Simulation summary

1. tetragonal Na<sub>3</sub>SbS<sub>4</sub> (No. 114): r2SCANh volume 23.3 Å³ per atom [experiment: volume 23.39 Å³/atom (diffraction)]
2. monoclinic Ca<sub>2</sub>Mn<sub>2</sub>C<sub>3</sub> (No. 12): DFT (r2SCAN) volume 13.6 Å³ per atom
3. spinel ZnCo<sub>2</sub>O<sub>4</sub>: r2SCAN+U volume 9.4 Å³ per atom
4. rhombohedral Tl<sub>2</sub>Sb<sub>2</sub>S (No. 166): r2SCAN+rVV10 volume 30.6 Å³ per atom
5. monoclinic Yb<sub>2</sub>MnFeO<sub>6</sub> (No. 14): DFT (r2SCAN) volume 10.8 Å³ per atom
6. orthorhombic ScZrMn<sub>3</sub>Co (No. 38): DFT (r2SCAN) volume 15.5 Å³ per atom
7. monoclinic GeIr<sub>2</sub>O<sub>6</sub> (No. 13): DFT (r2SCAN) volume 11.0 Å³ per atom
8. hexagonal MgW<sub>2</sub>CN<sub>2</sub> (No. 194): DFT (r2SCAN) volume 9.9 Å³ per atom
9. hexagonal Ni<sub>3</sub>Cu<sub>3</sub>Te (No. 194): DFT (r2SCAN) volume 12.9 Å³ per atom
10. orthorhombic CaAgAs (No. 62): r2SCAN+rVV10 volume 21.1 Å³ per atom [experiment: CaAgAs (P-62m): volume 21.32 Å³/atom (diffraction)]
11. NaBe2BC2 (Pnma): DFT (r2SCAN) volume 10.4 Å³ per atom
12. LaGaO2 (R-3m): DFT (r2SCAN) volume 17.9 Å³ per atom
13. rhombohedral InSiS (No. 166): r2SCAN+rVV10 volume 24.4 Å³ per atom
14. cubic TaRh<sub>6</sub>Sb (No. 225): DFT (r2SCAN) volume 14.7 Å³ per atom
15. rhombohedral BaNi<sub>4</sub>O<sub>8</sub> (No. 166): r2SCAN+U volume 13.7 Å³ per atom
16. HfN2 (I4/mcm): DFT (r2SCAN) volume 9.7 Å³ per atom
17. orthorhombic Li<sub>2</sub>BeO<sub>2</sub> (No. 72): DFT (r2SCAN) volume 7.8 Å³ per atom
18. monoclinic MgZnNiPtS<sub>4</sub> (No. 6): r2SCAN+rVV10 volume 17.4 Å³ per atom
19. orthorhombic BiCuTiO<sub>4</sub> (No. 67): r2SCAN+rVV10 volume 13.0 Å³ per atom
20. monoclinic NaTaWN<sub>4</sub> (No. 4): DFT (r2SCAN) volume 14.5 Å³ per atom
21. Re3Fe4Pd (P-6m2): DFT (r2SCAN) volume 13.4 Å³ per atom
22. triclinic TiMo<sub>6</sub>Se<sub>8</sub> (No. 2): DFT (r2SCAN) volume 20.8 Å³ per atom
23. Rb7Ag8F24 (Pm-3m): DFT (r2SCAN) volume 16.5 Å³ per atom
24. ScNiSi (P-62m): DFT (r2SCAN) volume 14.6 Å³ per atom [experiment: ScNiSi (Pnma): volume 14.81 Å³/atom (diffraction)]
25. orthorhombic Y<sub>2</sub>Fe<sub>3</sub>CoGe<sub>4</sub> (No. 21): DFT (r2SCAN) volume 16.5 Å³ per atom
26. Zr3Nb4N8 (Cm): DFT (r2SCAN) volume 11.8 Å³ per atom
27. tetragonal V<sub>2</sub>AgAl (No. 129): DFT (r2SCAN) volume 15.1 Å³ per atom
28. trigonal SrCuScF<sub>6</sub> (No. 163): DFT (r2SCAN) volume 15.3 Å³ per atom
29. hexagonal NbVS<sub>3</sub> (No. 182): r2SCAN+rVV10 volume 17.4 Å³ per atom
30. monoclinic Li<sub>6</sub>O<sub>2</sub>(O<sub>2</sub>) (No. 12): DFT (r2SCAN) volume 8.3 Å³ per atom
31. cubic NbPdZn<sub>2</sub> (No. 225): DFT (r2SCAN) volume 14.9 Å³ per atom
32. orthorhombic NbCuSiSb (No. 63): r2SCAN+rVV10 volume 16.5 Å³ per atom